Simulation summary

Crystal  Symmetry  System  experiment  Functional  Volume [Å³/atom]
AuCuFe2O4  P-6m2  -2.4% biaxial strain in the (0001) plane  -  SCAN+rVV10  11
LaY2O4  Cmcm, no. 63  +1.5% biaxial strain in the (001) plane  -  HISS  15
Pt12CuNi2  I4/m  -  -  DFT (PBEsol)  14
In2B3N5  I-4m2, no. 119  -  -  LAK  9
C11H24Cl6Ga2Te2  P-1, no. 2  at 1 GPa  -  HSE06+D3  12
C30H12O4  P-1, no. 2  at 6 GPa  C30H12O4 (P-1) at ambient pressure: volume = 9.88 Å³/atom (298 K, diffraction)  rVV10  8
TiRu2MoN4  P3m1  -  -  r2SCAN meta-GGA  10
Hf2ZrTiN4  C2/m, no. 12  +1.5% biaxial strain in the (100) plane  -  r2SCAN meta-GGA  11
Ba3Sr3SnPb2Ge3  C2, no. 5  -  -  DFT (PBEsol)  34
Ni3PdPt4Pb4  I4mm, no. 107  -  -  DFT (PBEsol)  17
Ta3ZnN  Cmcm, no. 63  -  -  SevenNet-l3i5 (machine-learned potential)  15
Ti3SiO  Pm-3m, no. 221  -  -  SevenNet-0 (machine-learned potential)  13